| Crystal | Space group | Case | experiment | Theory | Remark | Average volume per atom [Å³ per atom] |
|---|---|---|---|---|---|---|
| monoclinic SnLiCsBr₄Cl₂ | No. 5 | - | - | AM05 | - | 36.7 |
| Zn2SnSiO6 | R3 | - | - | SevenNet-l3i5+D3(BJ) (machine-learned potential) | - | 10.0 |
| trigonal TaSi₄C₅ | No. 156 | - | - | vdW-DF-cx | - | 11.2 |
| ZrNi4Ga | F-43m | - | - | r2SCAN meta-GGA | - | 12.7 |
| antifluorite Mg₂Si | - | - | volume 21.22 Å³/atom (diffraction) | SCAN | - | 21.1 |
| Hf2GaO | Cm | - | - | HISS | - | 15.3 |
| tetragonal MoRb₂I₄Br₂ | No. 139 | - | - | MACE-MPA-0 (machine-learned potential) | doubtful: it relaxed to a cell whose proportions differ from the given one's by over 8% | 40.3 |
| tetragonal CrMo₂TaN₂ | No. 99 | - | - | SevenNet-l3i5 (machine-learned potential) | - | 11.8 |
| orthorhombic NbHf₃C₂N₂ | No. 25 | - | - | r2SCAN meta-GGA | - | 11.8 |
| Mo4C2SiGe | P-6m2 | - | - | PET-OMat-S (machine-learned potential) | - | 13.1 |
| InTe | Cm | - | InTe (Fm-3m): volume 29.22 Å³/atom (diffraction) | MACE-MPA-0+D3(BJ) (machine-learned potential) | - | 35.2 |
| tetragonal AlNiTi₄ | No. 97 | - | - | HSE06 hybrid DFT | - | 15.8 |
| trigonal W₂HfO₈ | No. 164 | - | - | r²SCAN+D3(BJ) | - | 15.9 |
| trigonal Y₂C | No. 164 | - | Y2C (R-3m): volume 22.71 Å³/atom (diffraction) | SOGGA | - | 22.3 |
| Sc2SSeTe | P21/m | - | - | r²SCAN+D3(BJ) | - | 25.4 |
| monoclinic ScYNa₂SeS₃ | No. 6 | - | - | r2SCAN meta-GGA | - | 22.1 |
| ZrSi2 | Cmcm | -1% biaxial strain in the (001) plane | unstrained ZrSi2 (Cmcm): volume 16.71 Å³/atom (diffraction) | PET-OMat-S (machine-learned potential) | - | 16.6 |
| SrCdSn | P63mc | - | - | HSE06 hybrid DFT | - | 29.3 |
| cubic Al₂Pd | No. 225 | (001)-plane biaxial strain: +1.2% | - | optB88-vdW | - | 18.2 |
| orthorhombic Ag₂PS₃ | No. 44 | - | Ag2PS3 (P212121): volume 20.21 Å³/atom (diffraction) | SG4 | - | 20.4 |
| Ti6Nb3NiPd2 | Cmmm | - | - | r2SCAN meta-GGA | - | 16.0 |
| tetragonal Pt₃Ir | No. 123 | - | - | r2SCAN meta-GGA | - | 15.0 |
| monoclinic KClF₂ | No. 12 | - | - | DFT (PBEsol) | - | 22.2 |
| tetragonal Cu₄Pt₅ | No. 139 | - | - | SG4 | - | 13.5 |
| ZrNb2Mo | P4/mmm | - | - | LAK | - | 19.5 |
| monoclinic PbSrBa₂S₄ | No. 10 | - | - | vdW-DF3-opt1 | - | 29.1 |
| YRh4P3 | P4/mmm | - | - | r²SCAN+SOC | - | 14.9 |
| trigonal ZrMgTeO₆ | No. 149 | - | - | HSE06 hybrid DFT | - | 12.1 |
| monoclinic Ni₃CaSr₂Si₆ | No. 12 | - | - | r2SCAN meta-GGA | - | 18.4 |
| Ag3AuTeSe | R3 | -1.6% biaxial strain in the (0001) plane | - | HSE06 hybrid DFT | - | 23.8 |
| orthorhombic ordered Mg₀.₂₅Zn₀.₇₅O | No. 65 | -1.6% axial strain in the [100] direction | - | rigid-ion Morse (force field) | - | 9.1 |
| Pb2OFI | Cmme | - | - | r²SCAN+rVV10 | - | 23.4 |